Computed values

With r2SCAN, we obtain for A15 Mo3Ge [No. 223] a density of states within about 0.2 eV of the Fermi level of 0.439 states/eV per atom, a shear modulus (Hill average) of 128.9 GPa, a Young's modulus (Hill average) of 330.6 GPa, an elastic constant C11 of 462.2 GPa, an elastic constant C12 of 147.9 GPa and an elastic constant C44 of 113.0 GPa.
With PBE, we obtain for ZnNi [No. 166] a density of states within about 0.2 eV of the Fermi level of 0.701 states/eV per atom.
With WC, we obtain for Cu2Pt2Co [No. 160] (+3% uniaxial deformation along [11-20]) a density of states within about 0.2 eV of the Fermi level of 0.809 states/eV per atom, a spin polarisation near the Fermi level of -54.99 % and a largest spin moment on one atom of 1.780 μB.
Calculations on a sheet of ReMo2S3Se3 with r2SCAN (remark: doubtful: the average over energy may be far from the value at the Fermi level itself, and can even change the other way) yield a density of states within about 0.2 eV of the Fermi level of 0.466 states/eV per atom.
Calculations on fcc iridium with PBE yield a density of states within about 0.2 eV of the Fermi level of 0.913 states/eV per atom, a mean Fermi velocity of 7.909 10⁵ m/s, a shear modulus (Hill average) of 232.3 GPa, a Young's modulus (Hill average) of 574.1 GPa, an elastic constant C11 of 608.2 GPa and an elastic constant C12 of 238.7 GPa. When Ir (Fm-3m) is measured, the shear modulus is 221 GPa (fcc), the Young's modulus is 517 GPa, the C11 is 580 GPa (single crystal, 300 K) and the C12 is 242 GPa (fcc, 298 K).
With LAK, we obtain for PdCo [No. 187] a density of states within about 0.2 eV of the Fermi level of 0.944 states/eV per atom, a mean Fermi velocity of 3.366 10⁵ m/s, a spin polarisation near the Fermi level of -75.60 % and a largest spin moment on one atom of 2.188 μB. Experimentally, PdCo (phase not stated) has an ordered moment of 2 μB (for Co, neutron diffraction).
With AM05, we obtain for K2ZnHgBr6 [P4/mmm] (at 4.5 GPa) a density of states within about 0.2 eV of the Fermi level of 0.037 states/eV per atom.
With optB88-vdW, we obtain for SnMoTe4 [No. 187] a density of states within about 0.2 eV of the Fermi level of 0.405 states/eV per atom.
Calculations on TiSSe [No. 156] with PBE+D3(BJ) yield a density of states within about 0.2 eV of the Fermi level of 0.290 states/eV per atom.
With PBEsol+SOC, we obtain for In2KCP [No. 99] (-2.25% biaxial (110) strain at constant perpendicular cell length) (remark: doubtful) a density of states within about 0.2 eV of the Fermi level of 0.141 states/eV per atom.
With RPBE, we obtain for Ge3Si2C [No. 156] (+1% biaxial strain parallel to (11-20)) a density of states within about 0.2 eV of the Fermi level of 0.071 states/eV per atom.
With r2SCAN, we obtain for ordered Ta0.5Nb0.5C [No. 166] a density of states within about 0.2 eV of the Fermi level of 0.322 states/eV per atom and a mean Fermi velocity of 7.857 10⁵ m/s.
With SCAN, we obtain for SnAlMn6 [No. 187] (remark: not the ground state) a density of states within about 0.2 eV of the Fermi level of 0.668 states/eV per atom, a spin polarisation near the Fermi level of -26.07 % and a largest spin moment on one atom of 3.194 μB.
With RPBE, we obtain for WZr4C5 [No. 166] a density of states within about 0.2 eV of the Fermi level of 0.231 states/eV per atom.
With PBEsol, we obtain for Ni3IrSi4 [No. 6] a density of states within about 0.2 eV of the Fermi level of 0.269 states/eV per atom.
Calculations on ZrSiTe [P4/nmm] with r2SCAN (remark: doubtful: it relaxed to a cell whose proportions differ from the given one's by over 8%) yield a density of states within about 0.2 eV of the Fermi level of 0.235 states/eV per atom.
With PBE, we obtain for Zr5C2N3 [No. 166] (-2.25% biaxial (0001) strain at constant perpendicular cell length) a density of states within about 0.2 eV of the Fermi level of 0.251 states/eV per atom, an energy relative to the unstrained cell of 24.63 meV/atom and a mean in-plane stress, positive in tension of -14.40 GPa.
Calculations on fcc palladium with PBEsol yield a density of states within about 0.2 eV of the Fermi level of 2.153 states/eV per atom and a mean Fermi velocity of 2.942 10⁵ m/s.
With r2SCAN, we obtain for Zn2CrTe3 [No. 44] (under an applied pressure of 6 GPa) a density of states within about 0.2 eV of the Fermi level of 0.336 states/eV per atom, a spin polarisation near the Fermi level of 100 % and a largest spin moment on one atom of 3.702 μB.
Calculations on Ni2PtIrSi4 [No. 6] (-2.4% biaxial strain parallel to (100)) with RPBE yield a density of states within about 0.2 eV of the Fermi level of 0.261 states/eV per atom.
Calculations on TiWO4 [No. 65] (+1% uniaxial deformation along [010]) with r2SCAN yield a density of states within about 0.2 eV of the Fermi level of 0.574 states/eV per atom.
With r2SCAN, we obtain for Cu2PbNP [P4/mmm] a density of states within about 0.2 eV of the Fermi level of 0.622 states/eV per atom.
Calculations on ReSSe [No. 186] with LDA yield a density of states within about 0.2 eV of the Fermi level of 0.720 states/eV per atom.
Calculations on Nb2PbCaO6 [No. 38] with PBE yield a density of states within about 0.2 eV of the Fermi level of 0.323 states/eV per atom.